Simulation summary

compound, space group, system, method, theoretical E_g [eV], experiment
ordered Sc0.25Al0.25In0.5N, "P2/m, No. 10", -1% biaxial strain in the (001) plane, HSE06, 2.0, -
Li2FeO3, "Cmc21, No. 36", +1% biaxial strain in the (100) plane, LDA+U, 0.7, -
TaHfSi2, "P21/m, No. 11", -, vdW-DF-cx, 0.0, -
TiO2, "P-3m1, No. 164", -, MS2, 2.9, TiO2 (TiO2(B)): band gap 3.0 eV (n-type)
K2Au3, "Immm, No. 71", +2.4% biaxial strain in the (001) plane, r²SCAN, 0.0, -
BaPbZr2O6, "Pmm2, No. 25", -3% biaxial strain in the (001) plane, HSE06@PBE, 4.9, -
Ga2PAs, P3m1, -, GW (G0W0 from PBE), 1.3, "Ga2PAs (alloy, F-43m): band gap 2.0 eV (300 K)"
TiNbRu4Al2, R-3m, -1% biaxial strain in the (0001) plane, PBE, 0.0, -